We ran PET-OMat-S (machine-learned potential) on a neutral cobalt antisite on the gold site in Sr$_2$CoAuN in P4/mmm, tetragonal (30-atom cell, from the pure elements) and found that its formation enthalpy is 2.88 eV.

We ran r²SCAN on CsKNH5 in Cm and found that its electron effective mass is 1.00 m0.

When AgAu$_3$Sn$_2$Ti$_2$Te$_8$ in C2, monoclinic is calculated with r²SCAN, the density is 6.469 g/cm³, the average nearest-neighbour interatomic distance is 2.697 Å, the a-axis lattice constant is 9.653 Å, the unit-cell parameter b is 12.24 Å, the c-axis length is 8.919 Å and the cell angle beta (conventional cell) is 90.19 degrees.

We ran r²SCAN on Mg$_2$Y$_3$In (110) in P4/mmm, tetragonal (10.6 Å film) and found that its surface energy per unit area is 1.06 J/m^2.

We ran r²SCAN on Ru$_2$RhNi$_2$Al$_5$ (110) in P4mm, tetragonal (8.4 Å film) and found that its surface energy per unit area is 2.09 J/m^2.

We ran GGA-PBEsol on a palladium atom occupying an iron lattice site in Heusler FeCo$_2$Ge (1 in 8) and found that its DOS within ~0.4 eV of E$_F$ is 0.900 states/eV per atom, its spin polarization near E$_F$ is -54.70 %, its cell spin magnetic moment is 38.8 μB and its largest atomic spin magnetic moment is 2.869 μB.

When Y$_2$PtAs$_2$ in P6$_3$mc, hexagonal is calculated with PET-OMAD-S (machine-learned potential), the V/N is 21.5 A^3/atom.

When PbGeTeO$_6$ in P312, trigonal is calculated with GGA-PBEsol, the lowest zone-center optical phonon frequency (negative if imaginary) is 78.66 cm^-1.

When BaVRuO$_6$ (11-20) in P312, trigonal (7.7 Å film) is calculated with GGA-PBEsol (remark: not the ground state), the conduction band minimum below the vacuum level is 4.96 eV.

When neutral interstitial gallium in YRh$_2$GaSi in P4/nmm, tetragonal (30-atom cell) is calculated with r²SCAN, the DOS within ~0.4 eV of E$_F$ is 0.379 states/eV per atom.

When Li substituting for Si in Zr2Si in I4/mcm (1 in 8) is calculated with r²SCAN, the DOS within ~0.4 eV of E$_F$ is 0.656 states/eV per atom.

When Mg2CdZnO4 in P-4m2 is calculated with HSE06, the calculated largest energy gap near the Fermi level is 2.929 eV and the calculated E$_{gap}$ (HOMO-LUMO) is 2.929 eV.

When pyrite-type MgTe2 in Pa-3 is calculated with PET-OMat-S (machine-learned potential), the V/N is 30.0 A^3/atom. In experiments on it, the volume is 28.89 Å³/atom (diffraction).

When a neutral Co-on-W antisite in WRh2Co in Ama2 (32-atom cell) is calculated with rMS-RPBEl, the DOS within ~0.4 eV of E$_F$ is 0.626 states/eV per atom, the spin polarization near E$_F$ is -6.72 % and the largest atomic spin magnetic moment is 2.152 μB.

When a nanosheet of Sn$_2$SSe$_3$ in P2/m, monoclinic (1 layer) is calculated with PET-OMAD-S+D3(BJ) (machine-learned potential), the formation enthalpy is -0.28 eV per atom.

When W substituting for Y in AlB2-type YB2 in P6/mmm (1 in 18) is calculated with r²SCAN, the DOS within ~0.4 eV of E$_F$ is 0.268 states/eV per atom.

When Pd$_3$MnS$_4$ in P4$_2$/m, tetragonal is calculated with BEEF-vdW, the DOS within ~0.4 eV of E$_F$ is 0.441 states/eV per atom, the spin polarization near E$_F$ is -2.47 % and the largest atomic spin magnetic moment is 3.952 μB.

When the (100) surface of HfTi2Ga2 in P4/mbm (10.8 Å film) is calculated with rev-vdW-DF2, the calculated E$_g$ is 0.00 eV.

When rubidium calcium trichloride in P4/mbm, tetragonal is calculated with GGA-PBEsol, the calculated minimum direct band gap is 5.302 eV.

When ZnInAsTe (11-20) in R3m, rhombohedral (6.4 Å film) is calculated with HSE06, the conduction band minimum below the vacuum level is 4.08 eV.

When SnGe$_2$SiSeS$_7$ in P1, triclinic is calculated with LAK (remark: doubtful), the directionally averaged hole effective mass (harmonic mean) is 1.434 m0.

When a zinc atom occupying a nickel lattice site (next to 6 Co and 6 Ni) in Co$_3$Ni$_3$Cu$_4$ in P3m1, trigonal (16.7% Zn) is calculated with GGA-PBEsol, the DOS within ~0.4 eV of E$_F$ is 0.828 states/eV per atom, the spin polarization near E$_F$ is -41.80 %, the cell spin magnetic moment is 11.39 μB and the largest atomic spin magnetic moment is 1.730 μB.

We ran r²SCAN on WMoCr (100) in P4/nmm, tetragonal (4.6 Å film) and found that its work function φ is 3.97 eV.

We ran r2SCAN+rVV10 on CoC in Fm-3m and found that its DOS within ~0.4 eV of E$_F$ is 0.768 states/eV per atom.

We ran GGA-PBEsol on a neutral vacant antimony site (site 4 of 5) in In$_3$Ga$_4$As$_2$Sb$_5$ in P1, triclinic (28-atom cell, from the pure elements) and found that its formation enthalpy is 2.31 eV.

When RhNi$_4$Cu$_4$ (100) in I4/mmm, tetragonal (7.6 Å film) is calculated with WC, the work function φ is 4.37 eV.

We ran SCAN on CaGa$_3$Al in I4mm, tetragonal and found that its DOS within ~0.4 eV of E$_F$ is 0.213 states/eV per atom.

We ran PET-OMat-S (machine-learned potential) on Sc4ZrRh5 in P4/mmm (remark: without LO-TO splitting) and found that its ω$_{max}$(Γ) is 327 cm^-1.

When Ti6CoSe2 in P31m is calculated with HSE06, the DOS within ~0.4 eV of E$_F$ is 0.493 states/eV per atom.

We ran HSEsol+SOC on Ba5Mg4Ga in P4/mmm (remark: doubtful) and found that its DOS within ~0.2 eV of E$_F$ is 0.647 states/eV per atom.

When Y$_6$In$_2$C (111) in Fm-3m, cubic (22.4 Å film) is calculated with optB88-vdW, the DOS within ~0.2 eV of E$_F$ is 0.747 states/eV per atom.

We ran HISS on Cu$_2$HgSiSSe$_3$ (010) in Cm, monoclinic (12.0 Å film) and found that its conduction band minimum below the vacuum level is 4.54 eV.